Simulation summary

Compound & Space group & Case & Theory & Remark & Result & experimental value \\
\hline
RbYCl2Br2 & R3m & - & GW (G0W0 from PBE) & - & theoretical smallest direct gap 6.509 eV & - \\
InAl$_2$ & P$\bar{3}$m1 & biaxially strained by -2% in the (0001) plane & GGA-PBEsol & - & lowest optical phonon frequency at Γ (imaginary shown as negative) 40.27 cm-1 & - \\
MnPt2Ni3 & Pmmm & at 8 GPa & GGA-PBEsol & - & d$_{max}$ from Ni to its first coordination shell 2.705 angstrom; relative change in volume ΔV/V$_0$ -3.582 % & - \\
Ba$_3$Sr$_5$Ti$_8$O$_{24}$ & P4/mmm & biaxially strained by -1.5% in the (110) plane & PET-OMat-S+D3(BJ) (machine-learned potential) & - & average volume per atom 12.1 A^3/atom & - \\
C48H26N20 & P-1 & at 1.5 GPa & HISS & doubtful: the gap is so narrow that the bands may be crossed or inverted & theoretical smallest direct gap 0.206 eV & - \\
Ti$_3$NbFe$_2$ & P4/mmm & - & GGA-PBEsol & without LO-TO splitting & ω$_{max}$(Γ) 346 cm-1 & - \\
C$_3$H$_5$N$_9$ & P$\bar{1}$ & biaxially strained by +2% in the (001) plane & rVV10 & - & strain energy E$_s$ 1.052 meV/atom; mean biaxial stress (tension positive) 0.830 GPa & - \\
MgSn$_2$Se$_3$ & C2/m & atomic ordering with Imm2 symmetry & HSE & - & unit-cell edge length a 7.201 angstrom; lattice constant b 12.47 angstrom; c-axis length 4.102 angstrom; crystallographic density D$_x$ 5.468 g/cm3; average nearest-neighbor distance 2.836 angstrom & - \\
Ta2PdNi3Al2 & P3m1 & on the lattice of Zr2PdNi3Al2 & r²SCAN & doubtful: the average over energy may be far from the value at the Fermi level itself, and can even change the other way & electronic density of states near the Fermi level (within about 0.2 eV) 0.591 states/eV per atom & - \\
galena (PbS) & Fm-3m & +1% biaxial strain in the (110) plane, other dimensions held & r²SCAN & without LO-TO splitting & ω$_{max}$(Γ) 33 cm-1 & unstrained PbS (Fm-3m): highest zone-centre phonon 65 cm⁻¹ (at 300 K) \\
langasite-type Ca$_3$Al$_3$Si$_2$NbO$_{14}$ & - & - & TASK & doubtful & CBM effective mass 3.54 m₀ & - \\
Mn$_2$Co$_3$Ge & P$\bar{3}$m1 & - & WC & - & total magnetic moment per atom 1.50 μB/atom & - \\